First-principles data

When AlGa7Te3Se5 (space group P3m1, no. 156) is calculated with rVV10, the shear modulus (Hill average) is 15.86 GPa, the Young's modulus (Hill average) is 40.27 GPa, the elastic constant C11 is 75.76 GPa, the elastic constant C12 is 20.55 GPa and the elastic constant C13 is 13.04 GPa.
We ran r²SCAN+SOC on a substitutional As impurity at the Sb site in Ga2Hf5Sb (space group Fmmm, no. 69) (substituted fraction x = 1/4) and found that its density of states within about 0.4 eV of the Fermi level is 0.923 states/eV per atom.
When a substitutional Ti impurity at the Zr site in Pd6ZrSc (space group P4/mmm, no. 123) (substituted fraction x = 1/4) is calculated with LDA (remark: doubtful), the density of states within about 0.4 eV of the Fermi level is 0.409 states/eV per atom.
We ran HSE06 on a substitutional Rh impurity at the Zn site in orthorhombic ZnSiN2 (space group Pna21, no. 33) (substituted fraction x = 1/8) and found that its computed widest gap near the Fermi level is 2.321 eV, its computed gap between filled and empty levels is 2.321 eV, its net spin moment of the cell is 3 μB and its largest spin moment on one atom is 1.876 μB.
When the (101) surface plane of Ni2SrGe2 (space group I4/mmm, no. 139) (3.8 Å thick film) is calculated with vdW-DF2 (remark: doubtful: it includes the strain energy of another functional's geometry), the surface energy is 0.68 J/m2.
When a neutral N interstitial defect in Ag3BaSb2 (space group P-1, no. 2) (24-atom supercell, referenced to the pure elements) is calculated with MACE-MPA-0 (machine-learned potential), the formation energy is 0.95 eV.
In experiments on AlPtU (P-62m), the saturation moment per atom is 0.46 μB (magnetisation along the easy c axis). We ran PBEsol on AlPtU (space group P-62m, no. 189) and found that its net magnetic moment is 0.67 μB/atom.
We ran SevenNet-l3i5 (machine-learned potential) on a substitutional Ga impurity at the Sn site in Co2Si-type SnPd2 (substituted fraction x = 1/8) and found that its substitution energy is -0.26 eV.
When a substitutional O impurity at the C site in TaHfCN (space group P3m1, no. 156) (substituted fraction x = 1/9) is calculated with mTASK, the density of states within about 0.4 eV of the Fermi level is 0.227 states/eV per atom.
When TiBa2S3Se (space group Immm, no. 71) is calculated with PBEsol (remark: doubtful: it relaxed to a cell whose proportions differ from the given one's by over 8%), the computed gap between filled and empty levels is 0.000 eV.
When a substitutional In impurity at the vanadium site in L12 Ir3V (substituted fraction x = 1/8) is calculated with r2SCAN, the substitution energy is 1.81 eV.
When a substitutional Sb impurity at the Po site (6-fold site) in RaPo3 (space group P4/mbm, no. 127) (substituted fraction x = 1/24) is calculated with r2SCAN (remark: doubtful), the substitution energy is 1.01 eV.
Experiment gives BaZnO2 (P3121) a volume of 16.84 Å³/atom (diffraction). We ran HSE06 on BaZnO2 (space group Pnma) and found that its volume is 16.4 Å³/atom.
We ran PBEsol on Sn substituting for Al in TiNbGaAl (space group Pmmm) (1 in 8) and found that its density of states within about 0.4 eV of the Fermi level is 0.555 states/eV per atom.
We ran WC on BaSrOsRhO6 (space group R3) and found that its net magnetic moment is 0.27 μB/atom.
When Ti2HfC2N (space group I4mm, no. 107) is calculated with r²SCAN+SOC, the volume is 10.8 Å³/atom.
When AuRh3Mn4Sb4 (space group P-43m, no. 215) is calculated with LDA, the density of states within about 0.4 eV of the Fermi level is 0.465 states/eV per atom, the spin polarisation near the Fermi level is 46.16 %, the largest spin moment on one atom is 3.400 μB, the magnetocrystalline anisotropy (positive for an easy axis) is 0.000 meV/atom, the magnetocrystalline anisotropy per volume (positive for an easy axis) is 0.000 MJ/m³ and the orbital moment of the most magnetic element is 0.045 μB.
When the (110) surface plane of Mo3Nb5 (space group P4/mmm, no. 123) (9.1 Å thick film) is calculated with HSE06, the work function is 4.54 eV.
We ran r2SCAN on the (10-11) surface plane of Cu3Si2 (space group R-3m, no. 166) (4.6 Å thick film) and found that its surface energy is 1.10 J/m2.
When a neutral Zn vacancy (site 3 of 7) in MgZn7O8 (space group Cm) (32-atom cell, from the pure elements) is calculated with PBEsol, the formation energy is 5.56 eV.
As measured, undoped SiO2 (quartz, P3121) has a band gap of 9.0 eV (approximate). When a substitutional As impurity at the Si site (site 1 of 2) in keatite (SiO2) (substituted fraction x = 1/12) is calculated with HSE06, the computed widest gap near the Fermi level is 2.981 eV, the computed gap between filled and empty levels is 2.448 eV, the net spin moment of the cell is 1 μB and the largest spin moment on one atom is 0.227 μB.
We ran BEEF-vdW on CuLa2CsSe4 (space group Cmcm, no. 63) and found that its computed widest gap near the Fermi level is 1.168 eV and its computed gap between filled and empty levels is 1.168 eV.
When a neutral B interstitial in Au4In10Bi (space group P-1) (30-atom cell) is calculated with HISS, the density of states within about 0.4 eV of the Fermi level is 0.299 states/eV per atom.
We ran HISS on WTa3Ca3N7Cl (space group Cm, no. 8) (middle dopant pair) (remark: doubtful: it includes the strain energy of another functional's geometry) and found that its interaction energy of the pair (negative for attraction) is -4.251 eV.